Computed values

BiTlS₂ in R3̄m, no. 166 by revTPSS -> E_form -0.42 eV atom⁻¹
SrN₂O₆ in Pa3̄, no. 205 by PBE0 -> E_form -1.09 eV atom⁻¹ [experiment: formation enthalpy -988.72 kJ/mol (298.15 K)]
Ta4AlC3 in P63/mmc by r²SCAN+D4 -> E_form -0.59 eV atom⁻¹
GdN in Fm3̄m, no. 225 by optB86b-vdW -> E_form -1.79 eV atom⁻¹ [experiment: formation enthalpy -331 kJ/mol, or -1.72 eV/atom (rock salt)]
zircon-type HoPO₄ by HSE06+D3 -> E_form -3.27 eV atom⁻¹ [experiment: formation enthalpy -1972 kJ/mol (powder, 298.15 K, oxide-melt solution calorimetry)]
Fe3P in I-4 by LDA -> E_form -0.37 eV atom⁻¹ [experiment: formation enthalpy -164 kJ/mol (tetragonal, 298 K)]
BiPdGd in F4̄3m, no. 216 by r²SCAN, corrected for spin-orbit coupling -> E_form -0.98 eV atom⁻¹
BiPdLa in F4̄3m, no. 216 by LAK -> E_form -0.97 eV atom⁻¹
Cd₆Yb in I23, no. 197 by RPBE -> E_form -0.18 eV atom⁻¹
skutterudite Os₄CeP₁₂ by PBEsol -> E_form -0.71 eV atom⁻¹
ilmenite-type TiCoO₃ by PBE -> E_form -2.08 eV atom⁻¹ [experiment: formation enthalpy -291.5 kcal/mol (298 K)]
alpha-Mn₂SiO₄ by LDA -> E_form -2.03 eV atom⁻¹ [experiment: formation enthalpy -1730.5 kJ/mol (298 K)]
α-Mg3Bi2 in P-3m1 by PBEsol -> E_form -0.24 eV atom⁻¹ [experiment: formation enthalpy -30.3 kcal/mol (298 K)]
monoclinic MnCuO₂ by r²SCAN0 -> E_form -1.55 eV atom⁻¹
Ni₂YB₂C in I4/mmm, no. 139 by HSE06 -> E_form -0.49 eV atom⁻¹
Au₂Ti in I4/mmm, no. 139 by PET-OMATPES (a learned potential that was trained on r²SCAN), at its own relaxed structure and not DFT's -> E_form -0.48 eV atom⁻¹